First-principles data

Sc5AlN6 [C2/m] (+2% biaxial strain in the (001) plane) was studied in DFT (PBE), where its longest distance from Sc to its first shell of neighbours equals 2.302 Å and its strain normal to the (001) plane equals -0.998 %.

ordered SrZn$_{2.5}$Cd$_{2.5}$ [P$\bar{6}$m2] was studied in PET-OMat-S (machine-learned potential), where its shear modulus (Hill average) equals 15.36 GPa, its Young's modulus (Hill average) equals 41.15 GPa, its elastic constant C11 equals 55.31 GPa, its elastic constant C12 equals 32.02 GPa, its elastic constant C13 equals 35.08 GPa and its elastic constant C33 equals 73.46 GPa.

As measured, V (Im-3m) has a shear modulus of 46.4 GPa, a Young's modulus of 130 GPa (bcc), a C11 of 230 GPa (single crystal, 298 K), a C12 of 119 GPa (bcc) and a C44 of 42.6 GPa (cubic, single crystal, 293 K). vanadium (V) [Im$\bar{3}$m] was studied in MACE-MPA-0 (machine-learned potential), where its shear modulus (Hill average) equals 20.28 GPa, its Young's modulus (Hill average) equals 58.70 GPa, its elastic constant C11 equals 270.5 GPa, its elastic constant C12 equals 142.4 GPa and its elastic constant C44 equals 6.93 GPa.

Within GFN1-xTB (tight binding), GeBi$_4$Te$_7$ [P$\bar{3}$m1] (ε = -2.25% along [1$\bar{1}$00], all other strain components zero) is found to have an energy relative to the unstrained cell of 5.123 meV/atom and a uniaxial stress, positive in tension of -2.726 GPa.

Zn5C2Te [P-62m] (-3% biaxial strain in the (0001) plane, other dimensions held) was studied in PBE+D3, where its energy relative to the unstrained cell equals 17.61 meV/atom and its mean in-plane stress, positive in tension equals -6.048 GPa.

Within DFT (PBE), YSc2N3 [P-3m1] is found to have a lowest optical phonon at the zone centre (negative if imaginary) of 143.7 cm⁻¹.

ordered Si$_{0.5}$Ge$_{0.5}$ [R$\bar{3}$m] (keeping the SiSn lattice) was studied in LAK (remark: doubtful), where its density of states within about 0.2 eV of the Fermi level equals 0.009 states/eV per atom.

Within DFT (PBEsol), W3Ge2Si4 [Fmm2] (-1.6% biaxial strain in the (010) plane) is found to have a density of states within about 0.2 eV of the Fermi level of 0.102 states/eV per atom, an energy relative to the unstrained cell of 13.20 meV/atom and a mean in-plane stress, positive in tension of -9.777 GPa.

Within DFT (PBEsol), NiCoSi$_4$ [R$\bar{3}$m] is found to have a volume of 12.7 Å³ per atom.

Al$_4$PBi$_2$Sb [P3m1] was studied in DFT (PBE), where its bulk modulus equals 48 GPa.

ordered SnSe$_{0.5}$Te$_{0.5}$ [P4/mmm] was studied in r2SCAN+rVV10, where its energy of formation equals -0.33 eV per atom.

Within r2SCAN meta-GGA, Al$_2$Ru [I4/mmm] is found to have a volume of 13.7 Å³ per atom.

ordered ZnSe$_{0.5}$Te$_{0.5}$ [P$\bar{4}$m2] was studied in DFT (PBE) (remark: without LO-TO splitting), where its top optical phonon equals 184 cm⁻¹.

ordered W$_{0.75}$Mo$_{0.25}$Se$_2$ [Imm2] was studied in GFN1-xTB (tight binding), where its mean electron mass equals 0.93 electron masses.

Within DFT (PBEsol), PNbS$_4$ [I$\bar{4}$] (+1% biaxial strain parallel to (001)) is found to have a lattice constant a of 5.644 Å, a lattice constant c of 9.361 Å, a density of 2.808 g/cm³, a mean distance to the nearest neighbour of 2.164 Å, a shortest distance from P to its first shell of neighbours of 2.135 Å and a longest distance from P to its first shell of neighbours of 2.135 Å.

In experiments on ScN (Fm-3m), the highest zone-centre phonon is 340.7 cm⁻¹ (film, spectroscopic ellipsometry). Within r2SCAN meta-GGA, rock-salt scandium nitride (remark: without LO-TO splitting) is found to have a top optical phonon of 306 cm⁻¹.

phenacite-type germanium nitride (+1% biaxial strain parallel to (0001)) was studied in r2SCAN+D3(BJ), where its volume equals 12.4 Å³ per atom.

Within MACE-MPA-0 (machine-learned potential), FeAlBi2O6 [R3] (+3% uniaxial strain along [0001]) (remark: not the ground state) is found to have a volume of 12.7 Å³ per atom.

Within r2SCAN meta-GGA, Al$_5$Pt [P4/mmm] (keeping the NiAl$_5$ lattice) is found to have a density of states within about 0.2 eV of the Fermi level of 0.362 states/eV per atom.

Within DFT (PBEsol), AlAuTe$_2$ [P3m1] (-3.6% biaxial strain parallel to (0001)) is found to have a strain normal to the (0001) plane of 3.180 %.

In the lab, PdSc (Pm-3m) shows a = 3.282 Å (CsCl type). Within DFT (PBEsol), PdSc [Pm$\bar{3}$m] is found to have a density of 7.210 g/cm³, a mean distance to the nearest neighbour of 2.829 Å, a lattice constant a of 3.267 Å and a mean distance from the Sc site to its 8 nearest neighbours of 2.829 Å.

Within DFT (PBE), Ga$_6$PNAs$_3$Sb [Cm] (-1% biaxial strain parallel to (010)) is found to have a longest distance from As to its first shell of neighbours of 2.474 Å and a strain normal to the (010) plane of 0.637 %.

Within DFT (PBEsol), Al$_2$NiRh [P4/mmm] is found to have a volume of 12.5 Å³ per atom.

Ba2ZrSnO6 [P4/mmm] was studied in DFT (PBE) (remark: without LO-TO splitting), where its top optical phonon equals 711 cm⁻¹.